Computed values

[r²SCAN+rVV10 shifted to the HSE06 gap] Tl2HgCl2 (Cmcm, No. 63): refractive index extrapolated to infinite wavelength = 2.58, ε_inf = 6.68, refractive index n (λ = 589 nm) = 2.79, birefringence Δn at long wavelengths = 0.207, Δn(589 nm) = 0.210, absorption threshold for vertical transitions at α = 1 μm⁻¹ = 1.73 eV
[hybrid DFT (HSE06)] In2Ti2O7 (C2/m, No. 12): calculated direct band gap = 4.86 eV, calculated E_g (with SOC) = 4.86 eV
[DFT (r2SCAN)] Y6MgRh2 (Immm, No. 71): Im ε_inter at ħω = 0.5 eV = 58, Im ε_inter at ħω = 0.75 eV = 50, Im ε_inter at ħω = 1 eV = 40, Im ε_inter at ħω = 1.25 eV = 29, Im ε_inter at ħω = 1.5 eV = 24, Im ε_inter at ħω = 2 eV = 22
[r²SCAN+rVV10 shifted to the HSE06 gap] Cs5AuP2 (P63/mmc): calculated offset of the absorption onset above the band gap = 0.58 eV, absorption threshold for vertical transitions at α = 10 μm⁻¹ = 1.71 eV, coefficient of direct absorption for 589 nm light = 14 per μm, theoretical maximum power conversion efficiency of a 0.5 μm thick solar cell from direct absorption = 16.0 %
[DFT (r2SCAN)] Sc2Ni3Ga (P6_3/mmc, No. 194): Im ε_inter at ħω = 3 eV = 11, Im ε_inter at ħω = 5 eV = 6.4
[r²SCAN+rVV10] Rb2Te3 (Immm, No. 71): V/N = 39.0 Å³/atom; vs expt.: Rb2Te3 (Pnma): volume = 40.83 Å³/atom (diffraction)
[DFT (r2SCAN)] Mg2Zn2Sn (Cmmm, No. 65): width of the hyperbolic frequency range = 0.00 eV, mean ε2 over 800–2500 nm (interband only, no Drude term) = 30
[DFT (r2SCAN)] AgZn4Al5 (C2/m, No. 12): lightness (L*) = 90, CIELAB red-green coordinate a* = 3, CIELAB b* = -4, chroma (C*_ab) = 5